With PET-OMat-S+D3(BJ) (machine-learned potential), we obtain for orthorhombic TiBrClI₂ (#65) (2 + 2 superlattice) a ΔEf of -1.30 eV atom⁻¹. Calculations on orthorhombic InAu₃Sb (indium gold antimonide) (#59) with PET-OMAD-S (machine-learned potential) yield a ΔEf of -0.09 eV atom⁻¹. Calculations on orthorhombic intermetallic Y₂GaSn₂ (#71) with DFT-PBEsol yield a ΔEf of -0.68 eV atom⁻¹. With r2SCAN+SOC, we obtain for rhombohedral V₃Mo₃Si₂ (vanadium molybdenum silicide) (#155) (1 + 1 superlattice) a ΔEf of -0.52 eV atom⁻¹. Calculations on SrCo2Ga (Pmmn) with MACE-MPA-0 (machine-learned potential) yield a ΔEf of -0.13 eV atom⁻¹. Calculations on tetragonal Au₃InSb₂ (gold indium antimonide) (#139) with SG4 (remark: doubtful: it includes the strain energy of another functional's geometry) yield a ΔEf of -0.06 eV atom⁻¹. Calculations on SrPb2 (P-3m1) with PET-OMAD-S (machine-learned potential) yield a ΔEf of -0.39 eV atom⁻¹. Calculations on monoclinic Ba₂La₂Cu₂Se₃S₃ (#6) (1 + 1 superlattice) with DFT-r2SCAN yield a ΔEf of -1.90 eV atom⁻¹. With DFT-HSE06, we obtain for trigonal VCrN (vanadium chromium nitride) (#157) (1 + 1 superlattice) a ΔEf of -0.33 eV atom⁻¹. Calculations on cubic intermetallic Nb₆CoRh (#200) (1 + 1 superlattice) with DFT-HSE06 yield a ΔEf of -0.13 eV atom⁻¹. With DFT (LDA), we obtain for tetragonal ZrAl₃ a ΔEf of -0.53 eV atom⁻¹. In the lab, it shows a formation enthalpy of -206.4 kJ/mol, or -0.5348 eV/atom (D023 tetragonal (tI16), 298 K, solution calorimetry in liquid Al). Calculations on orthorhombic intermetallic MoWRhCo (#47) (1 + 1 superlattice) with WC (remark: doubtful: it includes the strain energy of another functional's geometry) yield a ΔEf of -0.08 eV atom⁻¹.